First-principles data

With HSE06, we obtain for GeSb2Se4 (space group R-3m) a computed E_g (direct) of 0.41 eV.
With HSE06, we obtain for beta-hafnium nitride bromide (space group R-3m) a computed E_g (direct) of 3.49 eV.
Calculations on CuAu-ordered Ga2SbAs (space group P-4m2) with HSE06 yield a computed E_g (direct) of 0.57 eV, a ρ_calc of 5.40 g/cm³ and a decomposition energy (negative if stable) of 35 meV/atom. In experiments on GaAs0.5Sb0.5 (alloy, F-43m), the band gap is 0.81 eV.
Calculations on LiSSi7 (space group P-3m1) with HSE06 yield a computed E_g (direct) of 2.05 eV.
Calculations on ordered InSe0.75S0.25 (space group R3m) with HSE06 yield a computed E_g (direct) of 1.28 eV.
With r2SCAN, we obtain for MoO3 (molybdic oxide) (space group R-3c) a computed E_g (direct) of 0.68 eV. In the lab, MoO3 (orthorhombic alpha-MoO3, Pnma) shows a smallest direct gap of 3.2 eV (nanostructure, diffuse reflectance spectroscopy).
Calculations on LuSF (space group Pnma) with HSE06 yield a computed E_g (direct) of 3.79 eV.
Calculations on the rubidium indium oxide RbInO2 (space group R-3m) with HSE06 yield a computed E_g (direct) of 3.80 eV.
Calculations on the Rb-Sr-Bi compound RbSrBi (space group P63/mmc) with HSE06 yield a computed E_g (direct) of 0.38 eV.
With r2SCAN+rVV10, we obtain for the potassium thallium chloride K3Tl2Cl5 (space group P4/mmm) a computed E_g (direct) of 3.48 eV.
With PBE0, we obtain for α-lithia a computed E_g (direct) of 7.92 eV and a ρ_calc of 2.08 g/cm³. In the lab, it shows a density of 2.013 g/cm³ (CaF2 type).
Calculations on AgTaS3 (space group Cmcm) with HSE06 yield a computed E_g (direct) of 0.72 eV.
Calculations on SbTeCl (space group Pmn21) with HSE06 yield a computed E_g (direct) of 0.80 eV.
Calculations on ClIZn (space group P31) with HSE06 yield a computed E_g (direct) of 4.41 eV.
Calculations on CsSnCl3 (cesium trichlorostannate) (space group Cmc21) with HSE06 yield a computed E_g (direct) of 4.74 eV. In the lab, CsSnCl3 (Pm-3m) shows an optical gap of 2.83 eV (at room temperature, by diffuse reflectance, on a powder).
With HSE06, we obtain for rosiaite-type calcium metaantimonate a computed E_g (direct) of 5.25 eV, a computed band gap with SOC of 4.89 eV, a ρ_calc of 5.23 g/cm³ and a decomposition energy (negative if stable) of -98 meV/atom. In experiments on it, the band gap is 5.0 eV (powder, optical).